Calculated properties

Calculations on Y₂Ir₃Ga (R3̄m, rhombohedral) with r2SCAN meta-GGA yield an electronic DOS in a window of about ±0.2 eV centered on the Fermi energy of 0.528 states/eV per atom, a ħω_p (directional average) of 3.881 eV, a bare in-plane plasma frequency ω_p,ab of 3.225 eV, an ω_p ∥ c of 4.939 eV, a direction-averaged ρλ of 15.77 10⁻¹⁶ Ω m² and a ρλ perpendicular to the c-axis of 20.99 10⁻¹⁶ Ω m².

With AM05, we obtain for Y2ZrIn2 (Immm) an electronic DOS in a window of about ±0.2 eV centered on the Fermi energy of 1.145 states/eV per atom.

Calculations on Hf₃PtSe₈ (P3̄m1, trigonal) ((0001) in-plane biaxial strain of +0.8%) with rVV10 (remark: without LO-TO splitting) yield a highest Γ-point phonon frequency of 215 1/cm.

With HSE06+BSE, we obtain for In₂GaAlO₆ (P6̄m2, hexagonal) a refractive index at 589 nm including excitonic effects of 1.987.

With WC, we obtain for Lu₃InN (Pm3̄m, cubic) (lattice fixed to that of Sc₃InN) a calculated band-gap energy of 0.00 eV.

With r²SCAN+SOC, we obtain for MgHg₂ZnSe₄ (R3m, rhombohedral) (+0.8% strain applied along the [0001] axis) a strain energy per atom of 0.357 meV atom⁻¹ and a longitudinal stress in uniaxial tension (+) or compression (−) of 0.538 GPa.

With r²SCAN+SOC, we obtain for LaZnGe (P-6m2) an electronic DOS in a window of about ±0.4 eV centered on the Fermi energy of 0.573 states/eV per atom.

Calculations on Zn3CdS4 (P-43m) with DD-RSH-CAM yield a calculated minimum direct band gap of 3.568 eV. Experiment gives Cd0.25Zn0.75S (alloy, P63mc) a band gap of 3.2 eV (film, optical absorption).